DFT results

According to DFT-r2SCAN, Rh6Nb7 (R-3m, no. 166) has an average volume per atom of 16.1 Å³ per atom.
At the r2SCAN+rVV10 level, GaCd2AgTe4 (I-4, no. 82) shows an average volume per atom of 32.3 Å³ per atom.
According to DFT-r2SCAN, La4Ir6O19 (I23) (no spin) has an average volume per atom of 12.9 Å³ per atom.
According to DFT-r2SCAN, Sr23GeNb4O32 (Cm) has an average volume per atom of 17.4 Å³ per atom.
At the r2SCAN+rVV10 level, Sc2LiO3 (Immm, no. 71) shows an average volume per atom of 10.2 Å³ per atom.
At the r2SCAN+rVV10 level, GaCu2Te3 (Cc, no. 9) shows an average volume per atom of 26.1 Å³ per atom.
According to DFT-r2SCAN, Zn2Cu4Th (I4/mmm, no. 139) has an average volume per atom of 15.1 Å³ per atom.
According to DFT-r2SCAN, Be7CuAg16Ge8S32 (I-4, no. 82) has an average volume per atom of 19.9 Å³ per atom.
According to DFT-r2SCAN, Ti5Si4 (P41212, no. 92) has an average volume per atom of 15.1 Å³ per atom.
At the DFT-r2SCAN level, GaPt2Sr2 (C2/c, no. 15) shows an average volume per atom of 23.5 Å³ per atom.
At the DFT-r2SCAN level, Cu2Ti (Cmcm, no. 63) shows an average volume per atom of 13.1 Å³ per atom.
According to DFT-HSE06, Th2S3-type Ti2O3 (Pnma, no. 62) has an average volume per atom of 8.9 Å³ per atom. Experiment gives Ti2O3 (R-3c) a volume of 10.44 Å³/atom (diffraction).
At the DFT-r2SCAN level, langbeinite-type Zr2Ba2Si3O12 shows an average volume per atom of 14.5 Å³ per atom.
At the DFT-r2SCAN level, Sc2AlSi2 (P4/mbm) shows an average volume per atom of 17.3 Å³ per atom.
According to r2SCAN+rVV10, TlGe3SbTe5 (R3m, no. 160) has an average volume per atom of 29.4 Å³ per atom.
At the DFT-r2SCAN level, Al4CuMn3 (Pmmm, no. 47) shows an average volume per atom of 13.5 Å³ per atom.
According to DFT-r2SCAN, Cs2PtAs2 (Cmcm) has an average volume per atom of 34.5 Å³ per atom.
At the r2SCAN+rVV10 level, In2Pd4Mg3 (R-3m, no. 166) shows an average volume per atom of 17.7 Å³ per atom.
At the DFT-r2SCAN level, PbAu3Pd6 (P21/m, no. 11) shows an average volume per atom of 16.5 Å³ per atom.
According to DFT-r2SCAN, Ba2MnO4 (I4/mmm) has an average volume per atom of 14.6 Å³ per atom.
According to DFT-r2SCAN, Ru2Y2Si (C2/c, no. 15) has an average volume per atom of 19.6 Å³ per atom.
According to DFT-r2SCAN, In2Tm13 (C2/m, no. 12) has an average volume per atom of 28.7 Å³ per atom.
At the DFT-r2SCAN level, Fe3Mn2Ge (P63/mmc, no. 194) shows an average volume per atom of 13.2 Å³ per atom.
According to r2SCAN+rVV10, Tl3GeTe3 (P-1) has an average volume per atom of 34.0 Å³ per atom.
According to DFT-r2SCAN, Ga2Cu2Tb (P4/nmm, no. 129) has an average volume per atom of 16.8 Å³ per atom.
At the DFT-r2SCAN level, GaTa2B (P63/mmc, no. 194) (spin polarisation off) shows an average volume per atom of 14.8 Å³ per atom.
At the DFT-r2SCAN level, MgZn4Se5 (I-4) shows an average volume per atom of 23.4 Å³ per atom.
At the r2SCAN+D4 level, Dy3NSe3 (Pnma, no. 62) shows an average volume per atom of 22.8 Å³ per atom.
According to DFT-r2SCAN, VMo12Si23 (P1) has an average volume per atom of 13.4 Å³ per atom.
At the r2SCAN+rVV10 level, ordered TlI0.4Cl0.6 (C2/m, no. 12) shows an average volume per atom of 36.1 Å³ per atom.
According to DFT-r2SCAN, Bi3SmO6 (Pa-3, no. 205) has an average volume per atom of 17.6 Å³ per atom.
At the r2SCAN+rVV10 level, MgCd3Se4 (P-43m) shows an average volume per atom of 27.8 Å³ per atom.